Calculated properties

compound & symmetry & functional & result & lab value \\
\hline
HfZrCN & P3m1 & r²SCAN & (ρλ)_avg over directions 14.41 10⁻¹⁶ Ω m²; ρλ perpendicular to the c-axis 22.59 10⁻¹⁶ Ω m²; out-of-plane (c-axis) ρλ product 8.354 10⁻¹⁶ Ω m²; Poisson's ratio from the Hill-averaged bulk and shear moduli 0.243; longitudinal wave speed c_L in a polycrystal 6.701 km/s; v_t (polycrystal) 3.903 km/s & - \\
δ′-NbN & P63/mmc & PBEsol & (ρλ)_avg over directions 20.70 10⁻¹⁶ Ω m²; ρλ perpendicular to the c-axis 24.11 10⁻¹⁶ Ω m²; out-of-plane (c-axis) ρλ product 16.15 10⁻¹⁶ Ω m²; Poisson's ratio from the Hill-averaged bulk and shear moduli 0.243; longitudinal wave speed c_L in a polycrystal 8.575 km/s; v_t (polycrystal) 4.998 km/s & NbN (hexagonal epsilon-NbN, P63/mmc): Poisson's ratio 0.272 (ceramic, 300 K, ultrasonic interferometry), longitudinal speed of sound 8.77 km/s (ceramic, 300 K, ultrasonic interferometry), transverse speed of sound 4.91 km/s (ceramic, 300 K, ultrasonic interferometry) \\
HfTiCN & #123 & PBEsol & (ρλ)_avg over directions 10.24 10⁻¹⁶ Ω m²; ρλ perpendicular to the c-axis 10.60 10⁻¹⁶ Ω m²; out-of-plane (c-axis) ρλ product 9.595 10⁻¹⁶ Ω m²; Poisson's ratio from the Hill-averaged bulk and shear moduli 0.204; longitudinal wave speed c_L in a polycrystal 7.448 km/s; v_t (polycrystal) 4.541 km/s & HfTiCN (alloy, Fm-3m): Poisson's ratio 0.21 (sound velocity) \\
TiTaAl2 & #139 & PBEsol & (ρλ)_avg over directions 10.39 10⁻¹⁶ Ω m²; ρλ perpendicular to the c-axis 10.50 10⁻¹⁶ Ω m²; out-of-plane (c-axis) ρλ product 10.19 10⁻¹⁶ Ω m²; Poisson's ratio from the Hill-averaged bulk and shear moduli 0.282 & - \\
TiAgAl2 & #119 & PBEsol & (ρλ)_avg over directions 9.908 10⁻¹⁶ Ω m²; ρλ perpendicular to the c-axis 11.90 10⁻¹⁶ Ω m²; out-of-plane (c-axis) ρλ product 7.424 10⁻¹⁶ Ω m²; Poisson's ratio from the Hill-averaged bulk and shear moduli 0.296; longitudinal wave speed c_L in a polycrystal 5.831 km/s; v_t (polycrystal) 3.137 km/s & - \\
RhIrAl2 & #123 & PBEsol & (ρλ)_avg over directions 19.12 10⁻¹⁶ Ω m²; ρλ perpendicular to the c-axis 18.88 10⁻¹⁶ Ω m²; out-of-plane (c-axis) ρλ product 19.61 10⁻¹⁶ Ω m²; Poisson's ratio from the Hill-averaged bulk and shear moduli 0.300; longitudinal wave speed c_L in a polycrystal 5.816 km/s; v_t (polycrystal) 3.106 km/s & - \\
WGeC2 & #115 & PBEsol & (ρλ)_avg over directions 8.472 10⁻¹⁶ Ω m²; ρλ perpendicular to the c-axis 7.604 10⁻¹⁶ Ω m²; out-of-plane (c-axis) ρλ product 10.98 10⁻¹⁶ Ω m²; Poisson's ratio from the Hill-averaged bulk and shear moduli 0.323; longitudinal wave speed c_L in a polycrystal 5.581 km/s; v_t (polycrystal) 2.853 km/s & - \\
HfMoN & P3m1 & PBEsol & (ρλ)_avg over directions 14.27 10⁻¹⁶ Ω m²; ρλ perpendicular to the c-axis 14.20 10⁻¹⁶ Ω m²; out-of-plane (c-axis) ρλ product 14.41 10⁻¹⁶ Ω m²; Poisson's ratio from the Hill-averaged bulk and shear moduli 0.273; longitudinal wave speed c_L in a polycrystal 5.880 km/s; v_t (polycrystal) 3.287 km/s & - \\
RuPtAgTi & F-43m & PBEsol & (ρλ)_avg over directions 10.13 10⁻¹⁶ Ω m² & - \\
ZrNbSi2 & #166 & PBEsol & (ρλ)_avg over directions 15.05 10⁻¹⁶ Ω m²; ρλ perpendicular to the c-axis 13.29 10⁻¹⁶ Ω m²; out-of-plane (c-axis) ρλ product 20.46 10⁻¹⁶ Ω m²; Poisson's ratio from the Hill-averaged bulk and shear moduli 0.319; longitudinal wave speed c_L in a polycrystal 6.196 km/s; v_t (polycrystal) 3.195 km/s & - \\
AgCuSn2 & #164 & PBEsol & (ρλ)_avg over directions 10.18 10⁻¹⁶ Ω m²; ρλ perpendicular to the c-axis 9.114 10⁻¹⁶ Ω m²; out-of-plane (c-axis) ρλ product 13.28 10⁻¹⁶ Ω m²; Poisson's ratio from the Hill-averaged bulk and shear moduli 0.336; longitudinal wave speed c_L in a polycrystal 3.816 km/s; v_t (polycrystal) 1.896 km/s & - \\
RuRhAl2 & #123 & PBEsol & (ρλ)_avg over directions 10.65 10⁻¹⁶ Ω m²; ρλ perpendicular to the c-axis 10.62 10⁻¹⁶ Ω m²; out-of-plane (c-axis) ρλ product 10.72 10⁻¹⁶ Ω m²; Poisson's ratio from the Hill-averaged bulk and shear moduli 0.263; longitudinal wave speed c_L in a polycrystal 6.828 km/s; v_t (polycrystal) 3.875 km/s & - \\
AlTaC2 & R-3m & PBEsol & (ρλ)_avg over directions 16.05 10⁻¹⁶ Ω m²; ρλ perpendicular to the c-axis 15.28 10⁻¹⁶ Ω m²; out-of-plane (c-axis) ρλ product 17.83 10⁻¹⁶ Ω m²; Poisson's ratio from the Hill-averaged bulk and shear moduli 0.260; longitudinal wave speed c_L in a polycrystal 7.024 km/s; v_t (polycrystal) 4.002 km/s & - \\
TiCuAl & #107 & PBEsol & (ρλ)_avg over directions 12.44 10⁻¹⁶ Ω m²; ρλ perpendicular to the c-axis 13.51 10⁻¹⁶ Ω m²; out-of-plane (c-axis) ρλ product 10.74 10⁻¹⁶ Ω m²; Poisson's ratio from the Hill-averaged bulk and shear moduli 0.282; longitudinal wave speed c_L in a polycrystal 6.421 km/s; v_t (polycrystal) 3.538 km/s & - \\
NbTiCN & #156 & PBEsol & (ρλ)_avg over directions 12.04 10⁻¹⁶ Ω m²; ρλ perpendicular to the c-axis 12.88 10⁻¹⁶ Ω m²; out-of-plane (c-axis) ρλ product 10.66 10⁻¹⁶ Ω m²; Poisson's ratio from the Hill-averaged bulk and shear moduli 0.251; longitudinal wave speed c_L in a polycrystal 8.792 km/s; v_t (polycrystal) 5.067 km/s & NbTiCN (alloy, Fm-3m): Poisson's ratio 0.22 (sound velocity) \\
ε-TiH2 & I4/mmm & PBE & (ρλ)_avg over directions 15.15 10⁻¹⁶ Ω m²; ρλ perpendicular to the c-axis 16.09 10⁻¹⁶ Ω m²; out-of-plane (c-axis) ρλ product 13.56 10⁻¹⁶ Ω m²; Poisson's ratio from the Hill-averaged bulk and shear moduli 0.425; longitudinal wave speed c_L in a polycrystal 6.651 km/s; v_t (polycrystal) 2.402 km/s & - \\